Computed values

| compound | symmetry | system | method | remark | result | experimental value |
|---|---|---|---|---|---|---|
| ScAl3N4 | Cm, No. 8 | - | DFT-PBEsol | - | mean atomic volume 11.3 Å^3/atom | - |
| Li2MnCoAs2 | P-4m2 | - | DFT-PBE | doubtful | net magnetic moment μ 0.25 μ_B/atom | - |
| CdZnTe2 | P3m1, No. 156 | - | DFT-PBE | - | a 4.496 angstrom; lattice constant c 7.435 angstrom; calculated density 5.524 g cm⁻³; mean NN distance 2.722 angstrom; shortest interatomic contact 2.676 angstrom | - |
| Sn2Ge2SSe3 | Pm, No. 6 | nanosheet, 2-layer | HSE06@PBE | - | theoretical band-gap energy 1.11 eV | - |
| Ga2InP2As (010) | Imm2, No. 44 | 6.0 Å thick film | DFT (LDA) | - | WF 5.27 eV | - |
| TiVCo2Si2 | Pmn2_1, No. 31 | - | PW91 | - | electronic density of states near the Fermi level (within about 0.4 eV) 0.808 states/eV per atom | - |
| W2Ta2SeSTe6 | Pm | - | DFT-PBEsol | - | average distance from Se to its 3 nearest neighbors 2.632 angstrom; average distance from S to its 3 nearest neighbors 2.499 angstrom | - |
| Y4InN5 | Immm | (010) surface, 4.8 Å film | optB88-vdW | - | electron affinity χ 2.36 eV | - |
| CsI3 (cesium triiodide) | Pnma, No. 62 | (001) facet, 15.7 Å thick film | DFT-PBE | - | electron affinity χ 4.15 eV | - |
| cubic Laves phase YIr2 | - | neutral iridium-on-yttrium antisite (IrY), 24-atom supercell, Y-rich conditions | MACE-MPA-0 (machine-learned potential) | - | E_f 5.00 eV | - |
| BeCdSSe | R3m, No. 160 | - | DFT-PBEsol | - | a 3.858 angstrom; lattice constant c 19.25 angstrom; calculated density 4.668 g cm⁻³; mean NN distance 2.228 angstrom; shortest interatomic contact 2.052 angstrom | - |
| hexagonal cadmium telluride | P6_3mc, No. 186 | - | PET-OMat-S (machine-learned potential) | - | mean atomic volume 36.4 Å^3/atom | CdTe (F-43m): volume = 34.01 Å³/atom (diffraction) |
| tetragonal WSi2 | I4/mmm | Ga substituting for Si, 1 in 18 | PET-OMat-S (machine-learned potential) | - | substitution energy 0.66 eV | - |
| 8H-zinc sulphide | - | nitrogen replacing sulfur (NS) (site 4 of 4), doped with 4.17% nitrogen | DFT-r2SCAN | doubtful: the moment doesn't fit the electron count, so bands are partly filled on this k-mesh | total spin magnetic moment of the cell 0.516 μB; largest atomic spin magnetic moment 0.096 μB | - |
| LaYNb2O8 | C2 | neutral Y interstitial, 24-atom cell | DFT-r2SCAN | - | theoretical largest Eg near the Fermi energy 2.791 eV; theoretical energy separation between the highest filled and lowest empty states 0.000 eV | - |
| ZrTiO4 | - | (100) film, about 10 Å thick | DFT-r2SCAN | - | theoretical smallest valence-to-conduction band gap at the same k-point 3.072 eV | - |